Computed values

With PBE+D3(BJ), we obtain for rutile germania a calculated band gap of 1.66 eV. In the lab, it shows an optical gap of 5.35 eV (rutile, direct-allowed transition). Calculations on GeSi5 [Imm2] with DFT-r2SCAN yield a calculated band gap of 0.75 eV. With DFT-HSE06, we obtain for W2S3Se [Cm, no. 8] a calculated band gap of 1.43 eV. With PBE+D3(BJ), we obtain for the (001) surface of Hg2P3Cl [C2/c] (15.0 Å film) (remark: doubtful: a missing or small moment may come from starting with too little spin, or none) a calculated band gap of 0.00 eV. With DFT-HSE06, we obtain for a (10-10)-oriented surface of cinnabar-type mercuric selenide (13.5 Å film) a calculated band gap of 1.62 eV. As measured, bulk HgSe (F-43m) has a band gap of 0.0 eV (zero-gap material). Calculations on a (1 1 0)-oriented surface of Rb4HCl3 [P4/mmm, no. 123] (16.2 Å film) with DFT-PBE yield a calculated band gap of 3.10 eV. Calculations on a free-standing 2D crystal of tungstenite (tungsten disulphide) [P63/mmc, no. 194] (1 layer) with LDA (VWN) yield a calculated band gap of 1.87 eV. Measurements on WS2 (single layer 1H, P63/mmc) find a band gap of 2.4 eV (monolayer, film). With WC, we obtain for AlGaN2 [P4/mmm, no. 123] a calculated band gap of 1.03 eV. With DFT-PBE, we obtain for a (11-20)-oriented surface of Si3C [P3m1, no. 156] (6.8 Å film) a calculated band gap of 0.19 eV. With PBEsol+U, we obtain for a (1 0 0)-oriented surface of HfTiO4 (hafnium titanate) [I-4m2, no. 119] (3.9 Å film) a calculated band gap of 3.79 eV. Experiment gives HfTiO4 (orthorhombic, Pbcn) an optical gap of 3.42 eV (film, annealed, indirect allowed transition, XPS Hf:Ti 0.38:0.62, optical absorption). Calculations on a (1 1 0)-oriented surface of LiZnN (lithium zinc nitride) [F-43m, no. 216] (7.0 Å film) with RPBE+D3 yield a calculated band gap of 0.48 eV. In the lab, bulk LiZnN (F-43m) shows a band gap of 1.98 eV (photoacoustic spectroscopy). With r2SCAN+D3(BJ), we obtain for a sheet of SbPO4 [P21/m] (2 layers) a calculated band gap of 4.63 eV. With rev-vdW-DF2, we obtain for a (0 1 0)-oriented surface of orthorhombic lithium indium selenide (8.4 Å film) a calculated band gap of 1.84 eV. Experiment gives bulk LiInSe2 (Pna21) a band gap of 2.83 eV (298 K). With HSE06@PBE, we obtain for a (0 1 0)-oriented surface of GaAlS3 [Cc, no. 9] (9.6 Å film) a calculated band gap of 3.12 eV. With HSE06@PBE, we obtain for the (11-20) surface of NaYO2 [R-3m] (3.4 Å film) a calculated band gap of 4.05 eV. With DFT-PBEsol, we obtain for the (10-10) surface of h-MgO [P63/mmc] (18.3 Å film) a calculated band gap of 3.05 eV. As measured, bulk MgO (Fm-3m) has a band gap of 7.7 eV (direct, optical). With DFT (LDA), we obtain for a (1 0 0)-oriented surface of Ir3Rh [I4/mmm, no. 139] (3.8 Å film) a calculated band gap of 0.00 eV. Calculations on a (11-20)-oriented surface of Al3PAs2 [P3m1, no. 156] (4.0 Å film) with DFT-PBEsol yield a calculated band gap of 1.96 eV. Calculations on Zn4SeTe3 [Cm, no. 8] with HSE06+D3(BJ) yield a calculated band gap of 1.55 eV. Calculations on a free-standing 2D crystal of SnPtSe4 [C2/m, no. 12] (2 layers) with HSEsol yield a calculated band gap of 1.23 eV. Calculations on Hf3ZrO8 [P1, no. 1] with DFT-HSE06 yield a calculated band gap of 5.45 eV. Calculations on a (0 1 0)-oriented surface of Ga2AlPAs2 [Cm, no. 8] (7.9 Å film) with HSE06@PBE yield a calculated band gap of 1.83 eV. Calculations on HfZrBr2Cl6 [P1, no. 1] with PBE+D3(BJ) yield a calculated band gap of 3.21 eV. With PBE+D3(BJ), we obtain for Ca3Ag3AsP2 [P-6, no. 174] a calculated band gap of 0.00 eV.